Calculated properties

r2SCAN+D4 gives TeSe2 (C2/m) (+2% uniaxial strain along [001]) a computed electronic band gap of 0.32 eV.

HSE06 hybrid DFT predicts that RhCu2Al2 (P3m1) has a computed electronic band gap of 0.00 eV.

GW (G0W0 from HSE06) predicts that Au2 Br6 La1 Rb1 (R3) has a computed electronic band gap of 1.65 eV.

AM05 gives Na1 P1 Se3 (C2/m) a computed electronic band gap of 1.27 eV.

HSE06 hybrid DFT gives TaV2C (Cmcm) a computed electronic band gap of 0.00 eV.

HISS+SOC gives AuPdSn (Pmn21) (on the lattice of AuInSn) a computed electronic band gap of 0.00 eV.

HSEsol predicts that Co3PdSi4 (R3) has a computed electronic band gap of 0.00 eV.

HISS+SOC gives LiSrSb (P4/nmm) a computed electronic band gap of 1.27 eV.

HSE06 hybrid DFT gives In1 Mn1 Sn1 (P4/nmm) a computed electronic band gap of 0.00 eV.

As measured, Ba2BiTaO6 (R-3) has a band gap of 3.2 eV (film, 40 nm, optical absorption). r2SCAN meta-GGA gives cubic Ba2BiTaO6 a computed electronic band gap of 3.00 eV.

As measured, BP (sphalerite) has a band gap of 2.1 eV (298 K, approximate). GW (G0W0 from HSE06) predicts that boron phosphide (BP) (P-6m2) has a computed electronic band gap of 1.28 eV.

HSE06 hybrid DFT predicts that Nb1 Ru3 Ta1 W1 (Pm) has a computed electronic band gap of 0.00 eV.